Simulation summary

WIr<sub>2</sub>Al(1 1 0) surface (P4/mmm), d<sub>slab</sub> = 10.0 Å by DFT-PBEsol -> DOS within ~0.2 eV of E<sub>F</sub> 0.660 states/eV per atom
Sn<sub>3</sub>Ge<sub>2</sub>Se<sub>10</sub> (C2/m) by rVV10 -> calculated band gap 0.00 eV
C40 chromium disilicide(0001) surface, d<sub>slab</sub> = 12.6 Å by DFT-r2SCAN -> E<sub>vac</sub> − E<sub>F</sub> 4.15 eV [observed: CrSi2 (P6222): work function 3.7 eV]
CaNiRuGe<sub>2</sub>(1 0 0) surface (I-4m2), d<sub>slab</sub> = 4.0 Å by vdW-DF-C09 -> DOS within ~0.2 eV of E<sub>F</sub> 0.645 states/eV per atom
Sb2Se3 (P21/m), (010) surface, 8.0 Å film by DFT-HSE06 -> E<sub>vac</sub> − E<sub>VBM</sub> 5.53 eV [observed: Sb2Se3 (orthorhombic, Pbnm setting, Pnma): ionisation energy 5.13 eV ((100) face, XPS valence band edge and secondary electron cut-off)]
Sc<sub>4</sub>Co<sub>2</sub>Au(0001) surface (R-3m), d<sub>slab</sub> = 7.1 Å by DFT (LDA) (remark: doubtful: it includes the strain energy of another functional's geometry) -> surface formation energy 1.41 J/m²
Al<sub>5</sub>P<sub>2</sub>Sb<sub>3</sub>(1 0 0) surface (I-4m2), d<sub>slab</sub> = 4.2 Å by HSE12s -> calculated band gap 1.77 eV
K<sub>2</sub>HSBr(0 1 0) surface (P2<sub>1</sub>/m), d<sub>slab</sub> = 7.2 Å by r2SCAN+D4 -> electron affinity 1.33 eV